formula, space group, case, functional, remark, result, measured
Au5In, #155, -, AM05, -, DOS within ~0.2 eV of EF 0.299 states/eV per atom, -
CrPt4CoP, #123, -, LDA (VWN), -, DOS within ~0.2 eV of EF 1.141 states/eV per atom; DOS spin polarization near EF 85.63 %; largest local spin magnetic moment μ_spin 2.371 Bohr magnetons, -
Y3ZnGa2, I4/mmm, +3% biaxial strain in the (001) plane, r2SCAN, -, DOS within ~0.4 eV of EF 0.544 states/eV per atom; strain-induced change in total energy 11.85 meV atom⁻¹; mean biaxial stress (tension positive) 2.951 GPa, -
MnV5Cr2, #139, keeping the TiV5Cr2 lattice, PBEsol, doubtful, Hill-averaged shear modulus GH 42.01 GPa; Poisson's ratio (Hill) 0.392, -
K2BaIrO4, #119, +2% isotropic strain within the (001) plane, LDA, -, largest local spin magnetic moment μ_spin 1.510 Bohr magnetons, -
Mg2Cd3S4Se, #119, -, PBEsol, -, frequency of the lowest Γ-point optical mode (negative values denote imaginary frequencies) 41.51 cm⁻¹; ⟨ε∞⟩ 5.450; static refractive index n(0) averaged over directions 2.334, -
In6TeSe2S3, #156, -, MACE-MPA-0+D3(BJ) (machine-learned potential), -, Hill-averaged shear modulus GH 13.45 GPa; Young's modulus E in the Hill approximation 34.33 GPa; elastic stiffness constant C11 66.19 GPa; elastic stiffness constant C12 24.87 GPa; elastic stiffness constant C13 8.91 GPa; elastic stiffness constant C33 32.77 GPa, -
AuGaO2, #194, keeping the AgGaO2 lattice, PBEsol, -, frequency of the lowest Γ-point optical mode (negative values denote imaginary frequencies) 51.46 cm⁻¹, -
C5H5Cl3Ti, P21/m, at 1.5 GPa, r²SCAN+D3(BJ), doubtful, me* 4.05 m₀, -
HfZrMo4O16, #6, +1.6% isotropic strain within the (001) plane, r2SCAN, -, V/N 18 A^3/atom, -
Ti2W7, P-3m1, -, PBEsol, -, DOS within ~0.2 eV of EF 0.727 states/eV per atom, -
La3Co2N6, #139, -, PBEsol, -, V/N 13 A^3/atom, -
Hf5Rh, #12, keeping the Ta5Rh lattice, PBEsol+DMFT, -, largest lasting magnetic moment of any d shell in the paramagnetic regime 0.028 Bohr magnetons; largest instantaneous d-electron local moment 1.228 Bohr magnetons; QP mass enhancement 1.006, -
TaWNiAl5, #25, -, PBEsol, -, DOS within ~0.2 eV of EF 0.469 states/eV per atom; Hill-averaged shear modulus GH 93.80 GPa; Young's modulus E in the Hill approximation 234.8 GPa; Poisson's ratio (Hill) 0.251; longitudinal sound speed in the polycrystalline material 5.965 km/s; S-wave velocity of the polycrystalline material 3.437 km/s, -
Co9ZnGa2, P4/mmm, -, PBEsol+DMFT, -, largest lasting magnetic moment of any d shell in the paramagnetic regime 0.866 Bohr magnetons; largest instantaneous d-electron local moment 1.582 Bohr magnetons; QP mass enhancement 2.455, -
Na2Bi2O2SSe, #35, "chemically ordered, Cmm2", M06-SX, doubtful: it includes the strain energy of another functional's geometry, E − E(P4mm ordering) 1.465 meV atom⁻¹, -
MnGeCl4, #12, -, rVV10, -, bulk elastic modulus 24 GPa, -
NiFe, #129, -, revTPSS, -, net spin moment 1.5 Bohr magnetons per atom, "Fe0.5Ni0.5 (alloy, Fm-3m): saturation moment per atom 1.56 μB (single crystal, 300 K, disordered, volume magnetization)"
C6H7NS3, #11, -, r²SCAN+D3(BJ), -, heat of formation 0.0 eV atom⁻¹, -
C18H12ClN3O3, P-1, -, r²SCAN+D3(BJ)-ATM, -, V/N 10 A^3/atom, "volume 10.51 Å³/atom (293 K, diffraction)"
Cu2NiAl3, #123, -, optPBE-vdW, -, V/N 13 A^3/atom, -
BaSiAs2O8, C2/m, -, LDA, doubtful: it includes the strain energy of another functional's geometry, heat of formation -2.2 eV atom⁻¹, -
Al2SbP, I-42d, -, PBEsol, -, V/N 26 A^3/atom, -
Ni12SnSi3, #123, -, BEEF-vdW, -, DOS within ~0.4 eV of EF 0.730 states/eV per atom, -